Computed values

At the HSE06 level, MnCl2 (C2/m) (-3% biaxial strain in the (001) plane, other dimensions held) shows a calculated E_gap of 4.6 eV.

According to HSE06, ZrSiC2 (P63mc) (+3% biaxial strain in the (0001) plane) has a calculated E_gap of 1.7 eV.

At the PBEsol level, Ga₂AlInO₆ (R3, No. 146) shows a lattice parameter a of 5.069 Å, a cell parameter along the c axis of 13.59 Å, a D_calc of 6.215 g cm⁻³ and a mean nearest-neighbour distance of 1.932 Å.

According to PBE, Cs₂CdSnBr₅Cl (Amm2, No. 38) has an orientationally averaged effective hole mass (harmonic average) of 0.223 m_0.

According to PET-OMAD-S (machine-learned potential), Mg2Zn3O5 (Imm2) (-2.25% biaxial strain in the (001) plane) has a cell volume per atom of 12 Å^3/atom.

At the PBE level, Tl₂BrI (P4/mmm, No. 123) (remark: doubtful) shows a CBM effective mass of 0.21 m_0.

At the r2SCAN level, NiAs-type NbS (under biaxial strain of +2% in the (0001) plane) (remark: without LO-TO splitting) shows a maximum zone-center phonon frequency (no LO-TO splitting) of 368 1/cm.

At the PBEsol level, Ba₃ZrTi₂O₉ (P4mm, No. 99) shows a calculated E_gap of 1.8 eV.

According to PBEsol, GaAl4P5 (R3m) (+3% biaxial strain in the (0001) plane) has a cell volume per atom of 21 Å^3/atom.

According to MACE-MPA-0+D3(BJ) (machine-learned potential), In₅Ga₃Se₈ (P3m1, No. 156) has a formation energy per atom of -0.5 eV atom⁻¹.

According to LDA, ZnCdTe2 (P-4m2) (+2.4% biaxial strain in the (001) plane) has a lattice parameter a of 4.461 Å, a cell parameter along the c axis of 6.033 Å, a D_calc of 5.990 g cm⁻³, a mean nearest-neighbour distance of 2.660 Å, a smallest first-neighbour distance of tellurium of 2.627 Å and a maximum first-shell bond length around tellurium of 2.762 Å.

At the RPBE level, AlIn5N6 (P31m) shows a calculated E_gap of 0.2 eV.

According to PBEsol, ScAl₃C₃ (P6₃/mmc, No. 194) has a formation energy per atom of -0.4 eV atom⁻¹.

According to SevenNet-l3i5+D3(BJ) (machine-learned potential), ScAlO3 (Cm) (-2% biaxial strain in the (100) plane) has a cell volume per atom of 11 Å^3/atom. As measured, unstrained ScAlO3 (Pnma) has a volume of 9.30 Å³/atom (283 K, diffraction).

According to r2SCAN, HfTiO4 (Pmmm) (+6.75% shear strain between [001] and [100]) has a mean nearest-neighbour distance of 1.988 Å, a smallest first-neighbour distance of hafnium of 2.015 Å and a maximum first-shell bond length around hafnium of 2.083 Å.

According to PBE0@PBE, CdP₂ (I4₁22, No. 98) (+3% shear, axes [110] and [001]) has a calculated direct gap Eg,dir of 2.713 eV. In experiments on unstrained CdP2 (P43212), the band gap is 2.06 eV (single crystal, 300 K).

At the PBE level, CuPtInPb (F4̄3m, No. 216) shows a cell volume per atom of 20 Å^3/atom.

According to PBE, MnSe (I4̄m2, No. 119) (under biaxial strain of -1% in the (110) plane) has a cell volume per atom of 24 Å^3/atom. When unstrained MnSe (P63mc) is measured, the volume is 24.70 Å³/atom (diffraction).

At the PBE+D3(BJ) level, NbMoSn₂S₈ (Pmm2, No. 25) (under biaxial strain of +0.75% in the (010) plane) shows a maximum first-shell bond length around niobium of 2.477 Å and a relative change in the (010) interplanar spacing of -0.535 %.

At the SevenNet-0 (machine-learned potential) level, KMgBiH₆ (P3m1, No. 156) (remark: doubtful: it relaxed to a cell whose proportions differ from the given one's by over 8%) shows a cell volume per atom of 13 Å^3/atom.

At the r2SCAN level, Pb₂Se₂VO₈Cl (P2₁, No. 4) shows an orientationally averaged effective hole mass (harmonic average) of 3.644 m_0.

At the rVV10 level, CaSe₂ (I4/mmm, No. 139) ([001] axis strained uniaxially by +1%) shows a cell volume per atom of 27 Å^3/atom.

According to RPBE, a nanosheet of InCl has a calculated direct gap Eg,dir of 2.946 eV.

At the PBE level, CaZrRh2In10 (Pmmm) shows a cell volume per atom of 23 Å^3/atom.

According to GLLB-SC, TiSnO₄ (Pnc2, No. 30) ([010] axis strained uniaxially by -2.4%) (remark: doubtful) has an orientationally averaged effective hole mass (harmonic average) of 1.823 m_0.

According to PBEsol, Sc₄InBN₆ (Cm, No. 8) has a D_calc of 4.782 g cm⁻³, a mean nearest-neighbour distance of 1.963 Å, a lattice parameter a of 10.86 Å, a unit-cell parameter b of 3.097 Å, a cell parameter along the c axis of 9.033 Å and a β (conventional cell) of 117.1 deg.

At the PBE level, V₃PtZn₈ (P4/mmm, No. 123) (remark: not the ground state; doubtful) shows a density of states within about 0.4 eV of the Fermi energy of 0.648 states/eV per atom, a spin polarization around the Fermi energy of 17.31 % and a highest spin moment of any atom of 1.283 μ_B.

At the PBE0@PBE level, antifluorite Li₂Te ([001] axis strained by +2.25%, remaining dimensions unchanged) shows a calculated direct gap Eg,dir of 4.445 eV.

At the LDA level, a nanosheet of GeBi₂Te₄ (isotropic in-plane strain of +1.5%) shows a calculated direct gap Eg,dir of 0.543 eV.

According to r2SCAN, a nanosheet of Hf₄TiSe₁₀ has a lattice parameter a of 3.735 Å, a unit-cell parameter b of 32.27 Å, a mean nearest-neighbour distance of 2.634 Å, a geometric thickness (center to center of the outermost atoms) of 3.152 Å, a smallest first-neighbour distance of hafnium of 2.640 Å and a maximum first-shell bond length around hafnium of 2.679 Å.

At the LDA level, CoAs (P63/mmc) shows a cell volume per atom of 13 Å^3/atom. Experimentally, CoAs (Cmcm) has a volume of 13.43 Å³/atom (diffraction).

According to AM05, KMgScN₂ (P4̄m2, No. 115) has a B0 of 50 GPa.